{"compound": "Cr6Al2GaC3", "space_group": "C2/m", "method": "HSE06 hybrid DFT", "density of states within about 0.4 eV of the Fermi energy [states/eV per atom]": 0.228, "spin polarisation of the electronic states near the Fermi level [%]": 18.47, "largest local magnetic moment (spin contribution) [μ_B]": 2.779}
{"compound": "Nb4SiC2P", "space_group": "P-6m2", "method": "PET-OMAD-S (machine-learned potential)", "volume per atom [Å^3/atom]": 13.5}
{"compound": "Rb2SeCl4IBr", "space_group": "I4mm", "system": "+1.5% shear strain between [100] and [001]", "method": "MACE-MPA-0 (machine-learned potential)", "remark": "doubtful: the cells may differ in a second way, such as a distortion that only some of them made, so their differences needn't come from the stated change", "ΔE vs. the undeformed cell [meV atom⁻¹]": -2.360, "τ [GPa]": 0.004}
{"compound": "Mg2HfTiAg8 intermetallic", "space_group": "Immm", "method": "DFT (PBEsol)", "volume per atom [Å^3/atom]": 17.1}
{"compound": "MgRh5 intermetallic", "space_group": "P-62m", "system": "+1% biaxial strain in the (0001) plane", "method": "MACE-MPA-0 (machine-learned potential)", "frequency of the lowest Γ-point optical mode (negative values denote imaginary frequencies) [cm⁻¹]": 99.16}
{"compound": "ordered ReAs1.5P2.5", "space_group": "P1", "method": "r2SCAN meta-GGA", "density [g/cc]": 7.236, "average nearest-neighbor distance [Å]": 2.311, "cell length a [Å]": 5.374, "lattice parameter b [Å]": 6.181, "c-axis length [Å]": 6.200, "average nearest-neighbor distance at the 6-coordinate Re site [Å]": 2.424}
{"compound": "CdPb4S5", "space_group": "Immm", "method": "DFT (PBEsol)", "frequency of the lowest Γ-point optical mode (negative values denote imaginary frequencies) [cm⁻¹]": -39.88}
{"compound": "francium potassium fluoride FrK3F4", "space_group": "Cmmm", "method": "HSE06 hybrid DFT", "computed energy gap [eV]": 6.97}
{"compound": "cadmium titanium oxide Cd6TiO8", "space_group": "Fm-3m", "method": "LDA+U", "K0 [GPa]": 147}
{"compound": "yttrium zirconium oxide YZrO2", "space_group": "P4/mmm", "method": "MACE-MPA-0 (machine-learned potential)", "stiffness matrix element C44 [GPa]": 15.08, "Poisson's ratio νH in the Hill approximation": 0.424}
{"compound": "copper oxide Cu2O3", "space_group": "Fdd2", "method": "mBJ", "hole conductivity effective mass (directional harmonic mean) [mₑ]": 2.479}
{"compound": "CuAu-ordered CuInS2", "space_group": "P-4m2", "system": "+0.5% biaxial strain in the (001) plane", "method": "r2SCAN meta-GGA", "remark": "without LO-TO splitting", "highest Γ-point phonon frequency [cm⁻¹]": 304, "experimental value": "unstrained CuInS2 (I-42d): highest zone-centre phonon 328 cm⁻¹ (infrared spectroscopy)"}
{"compound": "RuCoGa2 intermetallic", "space_group": "P4/mmm", "method": "HSE06 hybrid DFT", "stiffness matrix element C13 [GPa]": 145.9, "stiffness matrix element C33 [GPa]": 366.1, "stiffness matrix element C44 [GPa]": 129.3, "Poisson's ratio νH in the Hill approximation": 0.269, "longitudinal acoustic velocity (polycrystalline average) [km s⁻¹]": 6.144, "polycrystalline transverse sound velocity [km s⁻¹]": 3.455}
{"compound": "LaInAl intermetallic", "space_group": "P6_3/mmc", "method": "vdW-DF-cx", "remark": "doubtful", "density of states within about 0.2 eV of the Fermi energy [states/eV per atom]": 0.557}
{"compound": "barium strontium molybdenum oxide BaSrMo2O8", "space_group": "Pm", "system": "+1.6% biaxial strain in the (100) plane, other dimensions held", "method": "HSE06 hybrid DFT", "frequency of the lowest Γ-point optical mode (negative values denote imaginary frequencies) [cm⁻¹]": 24.05}
{"compound": "lead bismuth niobium oxide Pb2BiNbO6", "space_group": "P4/mmm", "method": "WC", "density of states within about 0.2 eV of the Fermi energy [states/eV per atom]": 0.202}